Calculations on Al2O3 (space group Pna2_1) ((010) biaxial strain, ε = +2.4%) with r²SCAN yield a unit-cell parameter a of 4.950 Å, a b of 8.161 Å, a lattice parameter c of 9.146 Å, a mass density of 3.666 g/cm³, a mean nearest-neighbor separation of 1.808 Å and a shortest bond length from Al to its first coordination sphere of 1.756 Å. Experimentally, Al2O3 (Pna21) has a = 4.834, b = 8.31, c = 8.935 Å (diffraction, on the paper's own axes). Experimentally, unstrained Al2O3 (κ, Pna21) has a density of 3.72 g/cm³.
With CHGNet 0.3.0 (machine-learned potential), we obtain for Pb2SnSeTe2 (space group Imm2) ((010) biaxial strain, ε = -1.6%) a strain energy per atom of 2.117 meV/atom and a mean biaxial stress (tension positive) of -0.722 GPa.
Calculations on Mg3SnSe2Te2 (space group Pmmm) ([001] axis strained uniaxially by +1.5%) with r²SCAN yield a largest Mg–ligand distance in the first coordination shell of 2.989 Å and a mean lateral strain ε_lat of -0.367 %.
With RPBE, we obtain for CaMg2As2 (space group P-3m1) a lowest optical-branch frequency at the BZ center (negative for an imaginary mode) of 101.8 cm⁻¹.
With TPSS, we obtain for Sc2In2GaN5 (space group R3m) (+1.5% biaxial strain in the (0001) plane) a calculated E_g^dir of 1.917 eV.
Calculations on YCrB2 (space group P6_3/mmc) with GGA-PBE yield a net magnetization of 0.00 Bohr magnetons per atom.
Calculations on Si3GeSn2 (space group Imm2) ([010] axis strained uniaxially by -1.5%) with GGA-PBEsol yield a largest Si–ligand distance in the first coordination shell of 2.558 Å and a mean lateral strain ε_lat of 0.369 %.
With DFT-LDA, we obtain for Zr5Si3 (space group P6_3/mcm) (lattice fixed to that of Ta5Si3) a N(E) within ~0.4 eV of E_F of 0.462 states/eV per atom.
Calculations on Ru2CoNi (space group P3m1) (on the lattice of Ru2IrNi) with r²SCAN yield a calculated energy band gap of 0.00 eV.
Calculations on AuCu3-type ScIn3 (space group Pm-3m) with GGA-PBEsol yield a volume per atom of 22.0 Å³ per atom. Measurements on it find a volume of 22.18 Å³/atom (diffraction).
With MS2, we obtain for CoTiCu2 (space group Pmmm) a N(E) within ~0.2 eV of E_F of 0.647 states/eV per atom, a mean carrier speed at the Fermi energy of 3.414 10⁵ m/s, a spin polarization around the Fermi energy of -26.74 % and a maximum site-projected spin moment of 1.190 Bohr magnetons.
Calculations on Ga4Al4P7As (space group P3m1) ([0001] axis strained uniaxially by +1%) with PBE0@PBE yield a calculated E_g^dir of 2.792 eV.
Calculations on Pt8Ge3Si5 (space group Pm) ([100] axis strained uniaxially by +1%) with GGA-PBE yield a calculated energy band gap of 0.00 eV.
With WC, we obtain for Co2Ni5 (space group Immm) (remark: doubtful: it includes the strain energy of another functional's geometry) an enthalpy of formation of 0.00 eV per atom.
With PET-OMat-S (machine-learned potential), we obtain for CsKAgInCl6 (space group P42/mmc) a G_H of 7.91 GPa, a Hill Young's modulus E_H of 21.16 GPa, a frequency of the highest optical mode at Γ in the computed cell of 272.6 cm⁻¹, an energy relative to the ordered F-43m structure of 15.81 meV/atom, a ν_VRH of 0.338 and a polycrystalline P-wave velocity of 3.106 km/s.
Calculations on CsCl-type IrGa (space group Pm-3m) with r²SCAN yield a melting temperature T_m of 1517 K.
Calculations on CuAlCr4S8 (space group F-43m) ((001) biaxial strain, ε = +0.75%) with GGA-PBE (remark: without LO-TO splitting) yield a highest phonon wavenumber at q = 0 (without LO–TO splitting) of 394 cm⁻¹.
With mBJ, we obtain for Ga2Al2SiO8 (space group Cm) (+0.75% biaxial strain in the (001) plane) a calculated E_g^dir of 5.411 eV.
Calculations on Si2GeO6 (space group C222) ((001) biaxial strain, ε = +1%) with r²SCAN yield a calculated E_g^dir of 5.421 eV.
With GGA-PBE, we obtain for MgCd2Zn3O6 (space group C222) a CBM effective mass of 0.12 m_0.
With DFT-LDA, we obtain for α-GeS ((100) biaxial strain, ε = -1%) a CBM effective mass of 0.24 m_0.
Calculations on Sr3TiMoO7 (space group I4mm) with MACE-MPA-0 (machine-learned potential) yield a volume per atom of 13.8 Å³ per atom.
With GGA-PBE, we obtain for FeGe2 (space group Fmmm) ((001) biaxial strain, ε = -2%) a net magnetization of 0.00 Bohr magnetons per atom.
With HSE06@PBE, we obtain for Ga2LuAlO6 (space group R3) a calculated energy band gap of 5.09 eV.